V₂MoCo intermetallic in Fm3̄m, substitutional niobium on the vanadium site (Nb_V), 1 out of 16 by DFT-PBEsol -> lattice constant a 5.908 Å, mean distance from the doped site to its 8 nearest neighbours 2.602 Å, change in volume per atom 1.288 %
TaNb₅Ir₂ intermetallic in P4̄m2, substitutional hafnium on the niobium site (HfNb) (site 2 of 2), 1 out of 20 by DFT-r2SCAN -> substitution energy -0.2 eV
ZrTi3V2Si6 in Pm, neutral Zr-on-V antisite (next to 8 Si, 2 Ti and 2 V), 24-atom cell by DFT (LDA) -> density of states within about 0.4 eV of the Fermi level 0.636 states/eV per atom
Ru₃Pt₂Ni intermetallic in Cm, (010)-oriented surface, 4.1 Å thick film by DFT-r2SCAN (remark: doubtful) -> work function 4.8 eV
palladium phosphide (Pd₄P) in I4₁/a, (001)-oriented surface, 11.1 Å thick film by DFT-HSE06 -> calculated band gap 0.0 eV
Hf₆ReW₂Pt₃ intermetallic in Cmmm by PET-OMat-S (machine-learned potential) -> transverse speed of sound in a polycrystal 1.979 km/s, elastic Debye temperature 251.6 K
CaPd₄Sn₂ intermetallic in I4/mcm, substitutional cadmium on the palladium site (CdPd), 1 out of 16 by GAM -> density of states within about 0.4 eV of the Fermi level 0.416 states/eV per atom
CoPdNi₂ intermetallic in I4̄m2, neutral interstitial oxygen atom (Oᵢ), 32 atoms per supercell by DFT-PBEsol (remark: doubtful) -> net spin moment of the cell 27.29 μB
ScInS2 in P63/mmc by rMS-RPBEl -> hole mass (harmonic mean over directions) 0.304 m_e
Ti6Mo2AlCo3 in Cmmm by DFT-r2SCAN -> density of states within about 0.4 eV of the Fermi level 0.726 states/eV per atom, spin polarisation near the Fermi level 12.71 %, largest spin moment on one atom 1.308 μB, energy of mixing from Ti3MoAl2 and Ti3MoCo2 in the Cmmm structure 46.37 meV/atom
cesium uranium oxide (Cs₂UO₄) in I4/mmm by DFT-HSE06 -> lattice constant a 4.406 Å, lattice constant c 15.08 Å, density 6.440 g/cm³, mean distance to the nearest neighbour 2.337 Å, shortest distance between two atoms 1.889 Å; vs measured: a = 4.38, c = 14.79 Å (K2MgF4 type), density = 6.57 g/cm³ (ceramic, 298 K, theoretical density from X-ray lattice parameters, hot-pressed sample, powder XRD)
Mn2B in I4/mcm by PET-OMat-S (machine-learned potential) -> volume 9 Å³/atom; vs measured: volume = 9.29 Å³/atom (diffraction)
W₃AgRh₈ intermetallic in P1, near pair by DFT-HSE06 -> density of states within about 0.4 eV of the Fermi level 0.477 states/eV per atom
C15 TaV2 in Fd-3m, In substituting for V, 1 in 16 by DFT-HSE06 -> density of states within about 0.4 eV of the Fermi level 0.593 states/eV per atom
GdNbO4 in C2/c, (110) surface, 9.6 Å film by DFT-HSE06 -> net moment 1.2 μB/atom
iridium ruthenium oxide (IrRu₃O₈) in Immm by DFT-r2SCAN -> volume 10 Å³/atom
Ta6Ni7 in R-3m, (10-11) surface, 8.2 Å film by DFT-r2SCAN -> density of states within about 0.2 eV of the Fermi level 1.006 states/eV per atom
TiMo₆ intermetallic in Fmmm by PET-OMat-S (machine-learned potential) -> volume 16 Å³/atom
TiCoNi4Al4 in Cm by DFT-r2SCAN -> volume 12 Å³/atom
CdIn₂GeO₆ in R3, neutral interstitial hydrogen atom (Hᵢ), 40-atom supercell, elemental reference states by SOGGA (remark: doubtful: it includes the strain energy of another functional's geometry) -> defect formation energy 0.3 eV
hafnium sulfide (Hf₂S) in P6₃/mmc, (112̄0)-oriented surface, 10.0 Å thick film by DFT-HSE06 (remark: doubtful: it includes the strain energy of another functional's geometry) -> surface energy 2.0 J/m2
barium scandium ruthenium oxide (Ba₃ScRu₂O₉) in P3̄m1 by DFT-r2SCAN -> lattice constant a 5.718 Å, lattice constant c 7.024 Å
gold silver germanide (Au₆Ag₂Ge) in Cmmm by DFT (LDA) -> density of states within about 0.2 eV of the Fermi level 0.326 states/eV per atom
strontium copper germanide (SrCuGe) in I4₁md, (110)-oriented surface, 7.6 Å thick film by SevenNet-0 (machine-learned potential) -> surface energy 0.7 J/m2